crystal & space group & case & theory & remark & ionization energy [eV] & experiment \\
\hline
SnBiSbTe4 & R3m & sheet, 1 layer & rev-vdW-DF2 & - & 5.2 & - \\
1T-SnSSe & - & 2D sheet, 2-layer & r2SCAN meta-GGA & doubtful & 6.2 & - \\
Al$_3$GaN$_4$(11$\bar{2}$0) slab & P3m1, trigonal & slab thickness = 6.3 Å & DFT (PBEsol) & - & 5.9 & - \\
wurtzite boron nitride(10$\bar{1}$0) slab & - & slab thickness = 4.4 Å & HSE06 hybrid DFT & - & 6.5 & - \\
tin disulfide (SnS$_2$) & - & neutral V$_{\mathrm{S}}$ in a sheet, 36-atom supercell & DFT (PBE) & doubtful & 6.0 & - \\
Zn$_3$CdO$_4$(11$\bar{2}$0) slab & P3m1, trigonal & slab thickness = 8.2 Å & HSE06@PBE & - & 7.3 & - \\
Ga$_2$SeS & R3m, rhombohedral & 2D sheet, 2-layer & PBE+D3(BJ) & doubtful & 6.0 & - \\
3R-MoS2 & R3m & sheet, 2 layers & DFT-LDA & doubtful & 5.5 & MoS2 (2H monolayer, P63/mmc): ionisation energy = 6.02 eV (monolayer, UPS) \\